Computed values

## PtPdSi in F-43m, No. 216, +3% [001] uniaxial strain, lateral dimensions fixed
rev-vdW-DF2 results
remark: doubtful: differences from other cells or methods may come from unequal k-meshes, smearings or other settings
lowest zone-centre optic mode frequency (negative when imaginary): 151.3 1/cm

## Mg<sub>2</sub>AgCd in Fm-3m, No. 225, uniaxial strain ∥ [111]: +2%
PBEsol results
calculated bandgap: 0.00 eV

## Cd2Fe2O5 in Cc
PBE+U results
cell volume per atom: 12.8 Å³ per atom

## Mg6CdZnS8 in Cmmm
LDA results
remark: doubtful
one-third of the trace of the high-frequency dielectric tensor: 6.544
directionally averaged long-wavelength refractive index: 2.558

## LuAlO<sub>3</sub> in Cm, No. 8
r2SCAN results
average first-shell bond length around the Lu site: 2.192 Å

## hexagonal WC in P-6m2, -4.5% biaxial strain in the (0001) plane, other dimensions held
LDA results
DOS within ~0.2 eV of E<sub>F</sub>: 0.131 states/eV per atom

## moissanite-6H (SiC)
non-SCC DFTB (tight binding) results
structural energy difference relative to the R3m form: -1.79 meV/atom

## C, sheet, both in-plane lattice constants changed by -1.2%
SCC-DFTB+LJ (tight binding) results
lowest zone-centre optic mode frequency (negative when imaginary): 769.5 1/cm

## Ti<sub>2</sub>SnO<sub>6</sub> in C2, No. 5, under biaxial strain of +2% in the (001) plane
rigid-ion Morse (force field) results
remark: doubtful
average in-plane stress (tensile positive): 1.220 GPa

## Hf<sub>2</sub>ZrTiO<sub>8</sub> in P-42m, No. 111, under biaxial strain of -3% in the (001) plane
PBE results
out-of-plane strain ε<sub>⊥</sub> for the (001) orientation: 2.824 %

## CoIr3Ni2Si3 in P3m1
r2SCAN results
cell volume per atom: 13.7 Å³ per atom

## CrMoN<sub>2</sub> in Cm, No. 8, (100) in-plane biaxial strain of +2.4%, no out-of-plane cell relaxation
PBEsol results
remark: doubtful: the cells may differ in a second way, such as a distortion that only some of them made, so their differences needn't come from the stated change
mean NN distance: 2.040 Å
minimum first-shell distance around Mo: 2.084 Å
maximum distance from Mo to its first-shell neighbors: 2.210 Å

## gamma-PtBi<sub>2</sub>
PBEsol results
cell volume per atom: 25.5 Å³ per atom
experiment: PtBi2 (Pa-3): volume 25.08 Å³/atom (diffraction)

## CoFe<sub>2</sub>O<sub>4</sub> in Fd-3m, No. 227, under biaxial strain of +1.5% in the (001) plane
rigid-ion Morse (force field) results
strain energy: 2.955 meV/atom
average in-plane stress (tensile positive): 3.003 GPa

## Cd<sub>4</sub>HgS<sub>5</sub> in I-4m2, No. 119, [100]–[001] shear strain: +4.5%
PBE results
m<sub>e</sub>*: 0.09 m0

## Ti<sub>3</sub>O in P312, No. 149, (0001) in-plane biaxial strain of +2%, no out-of-plane cell relaxation
GFN1-xTB (tight binding) results
DOS within ~0.4 eV of E<sub>F</sub>: 2.779 states/eV per atom

## In<sub>3</sub>AlSb<sub>2</sub>Bi<sub>2</sub> in Cm, No. 8
PBEsol results
calculated bandgap: 0.00 eV

## TaNbN<sub>2</sub> in Imm2, No. 44
LDA results
heat of formation: -1.50 eV/atom

## PtSSe, sheet
RPBE results
remark: doubtful
E<sub>vac</sub> − E<sub>CBM</sub>: 4.91 eV

## AgInPCl in P3m1, +4.5% biaxial strain in the (10-10) plane
HSE06@PBE results
calculated bandgap: 1.32 eV

## galena (PbS) in Fm-3m, at 2 GPa
r2SCAN results
calculated bandgap: 0.58 eV
experiment: PbS (Fm-3m) at ambient pressure: band gap 0.41 eV (direct)

## MnRh<sub>2</sub>NiAl<sub>4</sub> in Cmmm, No. 65
PW91 results
remark: doubtful: it includes the strain energy of another functional's geometry
heat of formation: -0.75 eV/atom

## Ga<sub>2</sub>AlN<sub>3</sub> in Cmc2<sub>1</sub>, No. 36, (001) in-plane biaxial strain of -2.4%, no out-of-plane cell relaxation
PBEsol results
mean NN distance: 1.878 Å
minimum first-shell distance around Al: 1.854 Å
maximum distance from Al to its first-shell neighbors: 1.876 Å

## rock-salt ScN, under biaxial strain of -3% in the (001) plane
PBE results
density ρ: 4.458 g/cc
mean NN distance: 2.188 Å
minimum first-shell distance around N: 2.188 Å
maximum distance from N to its first-shell neighbors: 2.295 Å
out-of-plane strain ε<sub>⊥</sub> for the (001) orientation: 1.748 %
experiment: unstrained ScN (cubic, Fm-3m): density 4.21 g/cm³ (theoretical (fully dense) density)